Calculated properties

formula & symmetry & lab value & functional & volume [Å³ per atom] \\
\hline
orthorhombic MnCoB$_{2}$ & Pmn2$_{1}$, No. 31 & - & DFT (r2SCAN) & 8.0 \\
monoclinic CaCO$_{2}$(SO$_{4}$) & C2/c, No. 15 & - & DFT (r2SCAN) & 15.2 \\
monoclinic MoReCl$_{7}$ & P2/c, No. 13 & - & r²SCAN+U+rVV10 & 23.7 \\
tetragonal Hg$_{2}$GeSe$_{4}$ & I$\bar{4}$, No. 82 & volume 25.87 Å³/atom (150 K, diffraction) & HSEsol & 26.0 \\
rhombohedral U$_{3}$AsN$_{4}$ & R$\bar{3}$m, No. 166 & - & DFT (r2SCAN) & 15.4 \\
hexagonal BaZnGa & P6$_{3}$/mmc, No. 194 & - & DFT (r2SCAN) & 28.7 \\
trigonal BaCd$_{2}$V$_{2}$O$_{8}$ & P$\bar{3}$, No. 147 & - & DFT (r2SCAN) & 18.6 \\
TiFeAs & P4/nmm & - & r²SCAN+rVV10 & 14.2 \\
tetragonal MnPd$_{2}$F$_{6}$ & P4$_{2}$/mnm, No. 136 & - & hybrid DFT (HSE06) & 13.9 \\
pyrite-type PtP2 & Pa-3 & volume 15.40 Å³/atom (diffraction) & r²SCAN+rVV10 & 15.5 \\
trigonal K$_{2}$Sr$_{2}$Co$_{2}$O$_{7}$ & P$\bar{3}$1m, No. 162 & - & r²SCAN+U & 16.2 \\
monoclinic NaLiAl$_{2}$S$_{4}$ & Pc, No. 7 & - & r²SCANh & 21.5 \\